Simulation summary

crystal	symmetry	system	functional	threshold energy for strong absorption (10 per micrometer) [eV]	589 nm reflectivity [%]	n at 589 nm	extinction coefficient k at 589 nm	n at 193 nm	extinction coefficient k at 193 nm	measured
Mo3WO12	Cm	-	LC-ωPBE	9.292	10.05	1.929	0.000	2.124	0.000	-
SiC	P3m1	+2% uniaxial strain along [1-100], other dimensions held	B1WC	5.621	19.20	2.560	0.000	3.849	0.653	unstrained SiC (wurtzite, P63mc): refractive index 2.648 (at 589.5 nm)
AsF$_{3}$	P6$_{3}$/mmc	-	r²SCAN	4.020	15.39	2.291	0.000	2.424	0.995	-
CsRbLa$_{2}$O$_{4}$	P$\bar{6}$m2	-1% uniaxial strain along [1-100]	DD-RSH-CAM	6.643	8.668	1.835	0.000	2.262	0.095	-
Ba$_{2}$ZrGeO$_{6}$	P4/mmm	-	revTPSS	4.265	15.41	2.292	0.000	2.063	0.900	-
ZrSnSi$_{2}$O$_{8}$	I$\bar{4}$	-1.5% biaxial strain in the (001) plane	GGA-PBEsol	3.996	13.97	2.194	0.000	2.412	0.543	-
Te$_{2}$O$_{2}$SeS	Pm	-	r²SCAN+D3(BJ)	2.452	33.69	3.762	0.118	1.139	1.762	-
Ba2GeS3	C2/c	on the lattice of Sr2GeS3	rSCAN	2.628	24.94	2.995	0.001	1.684	1.342	-
Mg$_{3}$ZnGe$_{8}$O$_{20}$	Pm	-	r²SCAN	4.927	9.993	1.925	0.000	2.067	0.434	-
matlockite-type BiOBr	-	-	DFT-LDA	3.255	23.91	2.914	0.000	1.408	2.105	BiOBr (layered BiOBr, P4/nmm): refractive index 2.2 (nanostructure, at 1550 nm, in the basal plane, spectral ellipsometry)
CaZrO$_{3}$	Amm2	on the lattice of PbZrO3	M05-2X	8.965	8.166	1.800	0.000	1.996	0.000	unstrained CaZrO3 (orthorhombic perovskite, Pnma): refractive index 2.05 (at 589 nm, least principal value)
α-PbO2-type SnO2	Pbcn	+1.2% uniaxial strain along [001]	r²SCAN	4.050	13.11	2.135	0.027	2.261	0.628	unstrained SnO2 (cassiterite, P42/mnm): refractive index 2.03 (at 589 nm, mean index, natural mineral)
KTlC2O6	R-3	-	GGA-PBEsol	2.991	12.53	2.096	0.000	2.097	0.366	-
Sr$_{2}$HfPtO$_{6}$	Fm$\bar{3}$m	-	HSE	5.009	12.69	2.106	0.000	2.841	0.573	-
TlCuSe	P6$_{3}$/mmc	on the lattice of KCuSe	r²SCAN	1.801	39.61	4.215	0.848	1.411	1.896	-
Pb$_{4}$HgO$_{5}$	I4/m	-	HSE	2.026	34.45	3.740	0.594	2.033	1.769	-
SiAsS3	C2/m	-	HSE	2.833	27.84	3.235	0.000	1.702	1.284	-
rock-salt SnTe	-	+0.5% uniaxial strain along [111]	M06-2X	2.435	48.93	5.655	0.001	0.577	3.041	unstrained SnTe (Fm-3m): refractive index 6.5 (at 1000 nm, 298 K)
Li$_{2}$CuSbS$_{4}$	Pc	+2% biaxial strain in the (001) plane, other dimensions held	r²SCAN	1.653	20.02	2.116	0.934	2.159	1.806	-
NaCuIn$_{2}$Se$_{4}$	Fmm2	-	r²SCAN	1.732	23.24	2.625	0.733	2.280	1.626	-
BeCd$_{3}$Se$_{2}$Te$_{2}$	Pmm2	-	revM11	6.353	12.02	2.062	0.000	2.647	0.162	-
InAl$_{4}$As$_{4}$Sb	I$\bar{4}$m2	-	DSH	2.872	29.19	3.349	0.068	1.667	2.798	-
Hg$_{2}$BiSbO$_{6}$	R$\bar{3}$	-	GW (G₀W₀@r²SCAN)	3.048	18.12	2.482	0.000	2.045	1.044	-
Ba$_{2}$CdSeO$_{6}$	Fm$\bar{3}$m	on the lattice of Ba2MgSeO6	GW (G₀W₀@r²SCAN)	5.268	12.00	2.060	0.000	2.182	0.136	-
NaBrF$_{2}$	R$\bar{3}$m	-3.6% biaxial strain in the (0001) plane	rMS-RPBEl	5.265	5.838	1.637	0.000	1.260	2.433	-
Rb3ReO4	Imm2	-1.2% uniaxial strain along [001]	HSE	4.232	9.335	1.880	0.000	2.328	0.380	-
CaTiAs2O8	P-3	-	r²SCAN	3.716	12.20	2.073	0.000	1.630	0.880	-
CaBiSe2F	P4/nmm	-	MS2	0.981	48.42	2.678	2.691	1.540	1.700	-
K$_{2}$HfHF$_{5}$	Amm2	-	HSE	6.803	4.565	1.543	0.000	1.822	0.000	-
PbZn7S7Se	P3m1	-	mTASK	3.626	16.95	2.399	0.046	2.515	1.140	-
Mg2C3	Pnnm	at 6 GPa	mTASK	4.022	16.03	2.335	0.000	1.604	1.824	-
CaBi$_{2}$GeO$_{6}$	R3	-	GW (G₀W₀@HSE06)	4.559	15.18	2.277	0.000	2.835	1.557	-